Simulation summary

- GeN2OSi (No. 4), In_Ge, on 1 of 6 sublattice sites: DFT (PBE) a 5.486 Å, b lattice parameter 5.077 Å, c-axis length 5.510 Å, average distance from the impurity site to the 4 nearest atoms 2.083 Å, volume change per atom 3.536 %
- rock-salt TiN (Fm-3m), (110) surface, 10.5 Å film: DFT (LDA) (remark: doubtful: it includes the strain energy of another functional's geometry) surface energy γ 3.35 J m⁻²
- AgInLi2 (No. 216): DFT (r2SCAN) a 6.535 Å; vs experiment: a = 6.572 Å (diffraction)
- BaO2Sn(010) surface (No. 14), 5.5 Å thick: DFT (PBE) valence band maximum below the vacuum level 3.17 eV
- PdSe2 (palladium diselenide) (No. 205), (001) facet, 9.4 Å thick: DFT (r2SCAN) theoretical bandgap 0.00 eV; vs experiment: bulk PdSe2 (Pbca): band gap 0.4 eV (powder, resistivity)
- C5Si4Sn (No. 160): PBE+D2 (remark: doubtful: it includes the strain energy of another functional's geometry) formation energy from the elements 0.02 eV atom⁻¹
- Ce4Fe2IrRuSi4 (No. 121): DFT (r2SCAN) (remark: doubtful: it includes the strain energy of another functional's geometry) enthalpy of mixing ΔH_mix from the P-4m2 end members Ce2RuFeSi2 and Ce2IrFeSi2 2.041 meV atom⁻¹
- Al3As2P(11-20) surface (No. 156), 4.0 Å thick: DFT (PBE) valence band maximum below the vacuum level 5.77 eV
- chalcopyrite InGaP2 (I-42d), (110) surface, 6.0 Å film: DFT (PBEsol) valence band maximum below the vacuum level 5.33 eV
- Al4As3P (No. 25), As_Al^0 (next to 2 As and 2 P), 32-atom supercell, referenced to the pure elements: PET-OMat-S (machine-learned potential) E_f 2.25 eV
- AuCuSn, (001) film, ~13 Å slab cut parallel to the {001} planes of the tetragonal parent structure: DFT (PBEsol) density of electronic states g(E) within roughly 0.2 eV on either side of the Fermi level 0.411 states/eV per atom
- GeSi3 (No. 12): GFN1-xTB (tight binding) Θ_D (elastic) 455.2 K